{"compound": "tetragonal Al2 Fe1 Ir2 Pt1 Ti2", "space_group": "P-4m2", "method": "DFT-LDA", "net magnetic moment μ [Bohr magnetons per atom]": 0.00}
{"compound": "orthorhombic Ca1 Rh1 Zn1", "space_group": "Imma", "method": "GGA-PBEsol", "polycrystalline longitudinal elastic wave velocity vl [km s⁻¹]": 4.734, "polycrystalline shear wave velocity [km s⁻¹]": 2.421, "Debye temperature (elastic) [K]": 310.9}
{"compound": "tetragonal Al1 Mg5 Pd1", "space_group": "P4/mmm", "method": "SG4", "remark": "without LO-TO splitting", "top zone-centre optical mode [cm^-1]": 284}
{"compound": "rhombohedral ordered AlAs0.2Sb0.8", "space_group": "R3m", "system": "-2.4% biaxial strain in the (0001) plane", "method": "r²SCAN", "remark": "without LO-TO splitting", "top zone-centre optical mode [cm^-1]": 369}
{"compound": "3R-CuGaO2", "system": "+1% biaxial strain in the (10-10) plane", "method": "HSE", "calculated minimum direct energy gap [eV]": 3.657, "ΔE vs. the undeformed cell [meV atom⁻¹]": 2.714, "mean in-plane stress (negative in compression) [GPa]": 3.894, "measured": "CuGaO2 (Pna21): optical gap 1.47 eV (at an unstated temperature, by diffuse reflectance, on a powder)"}
{"compound": "orthorhombic Ag5 Zn1", "space_group": "Pmmm", "method": "MACE-MPA-0 (machine-learned potential)", "average volume per atom [Å³/atom]": 17.5}
{"compound": "trigonal C1 N1 Ta1 Ti1", "space_group": "P31m", "method": "HSE", "calculated band gap Eg [eV]": 0.00}
{"compound": "tetragonal ordered In0.5Ga0.5N", "space_group": "P-4m2", "method": "SCAN0", "calculated band gap Eg [eV]": 2.23, "measured": "In0.5Ga0.5N (alloy, wurtzite, P63mc): band gap 1.75 eV (film, 295 K, optical absorption)"}
{"compound": "CdIn2SeTe3", "space_group": "P1", "method": "r²SCAN", "directional harmonic mean hole mass ⟨1/mh*⟩⁻¹ [m0]": 0.275, "highest phonon frequency at q = 0 for the cell used in the calculation [cm^-1]": 192.5}
{"compound": "rhombohedral Fe1 Hf2 Li1 O6", "space_group": "R3", "method": "HSE06+BSE", "binding energy of the lowest Q = 0 exciton [eV]": 1.045, "first bright exciton energy EX [eV]": 3.717, "refractive index at 589 nm including excitonic effects": 2.101}
{"compound": "orthorhombic ordered Mg0.5Zn1.5Pt", "space_group": "Cmmm", "method": "DFT-LDA", "DOS within ~0.4 eV of EF [states/eV per atom]": 0.316}
{"compound": "orthorhombic Mo2 Re1 Te8 Ti1", "space_group": "Pmm2", "method": "rVV10", "lowest zone-centre optic mode frequency (negative when imaginary) [cm^-1]": 22.72}
{"compound": "tetragonal Cd3 S4 Sn1", "space_group": "I-42m", "system": "on the lattice of Cd3SnSe4", "method": "DD-RSH-CAM", "calculated band gap Eg [eV]": 2.23}
{"compound": "eta-Ti3N2", "system": "at 4.5 GPa", "method": "PET-MAD-S 1.6 (machine-learned potential)", "average volume per atom [Å³/atom]": 11.0}
{"compound": "rock-salt AlN", "system": "-1.2% biaxial strain in the (001) plane", "method": "GGA-PBEsol", "ΔE vs. the undeformed cell [meV atom⁻¹]": 3.892, "mean in-plane stress (negative in compression) [GPa]": -6.436}
{"compound": "Pt3Au6ZnHg2", "space_group": "Cmm2", "system": "-2% biaxial strain in the (100) plane", "method": "HSE", "DOS within ~0.4 eV of EF [states/eV per atom]": 0.244, "mean in-plane stress (negative in compression) [GPa]": -2.222}
{"compound": "cubic Ir1 Nb1 Ta1 V1", "space_group": "F-43m", "system": "on the lattice of TiTaNbIr", "method": "HSE", "calculated band gap Eg [eV]": 0.00}
{"compound": "monoclinic B3 In1 N4", "space_group": "Cm", "method": "SevenNet-l3i5 (machine-learned potential)", "lowest zone-centre optic mode frequency (negative when imaginary) [cm^-1]": 132.8}
{"compound": "Mg4SnGeO8", "space_group": "P3m1", "method": "GGA-PBEsol", "lowest zone-centre optic mode frequency (negative when imaginary) [cm^-1]": 83.53, "mean clamped-ion dielectric constant": 3.462, "long-wavelength index of refraction (isotropic average)": 1.861, "optical birefringence (extraordinary minus ordinary)": 0.087}
{"compound": "orthorhombic Ba1 Eu1 Ge6 Ir2", "space_group": "Amm2", "method": "r²SCAN", "E_form [eV/atom]": -0.60}
{"compound": "tetragonal Al1 Ti1 Zr2", "space_group": "I4/mmm", "method": "rev-vdW-DF2", "E_form [eV/atom]": -0.25}
{"compound": "monoclinic P2 S1", "space_group": "P2_1/m", "method": "r²SCAN+D3(BJ)", "calculated minimum direct energy gap [eV]": 0.711}
{"compound": "ThCr2Si2-type GdIr2Si2", "system": "+2% biaxial strain in the (001) plane, other dimensions held", "method": "HSE", "calculated band gap Eg [eV]": 0.00}
{"compound": "orthorhombic Br4 Cu2 K1 Li1", "space_group": "I222", "method": "PBEsol+D3", "average volume per atom [Å³/atom]": 24.3}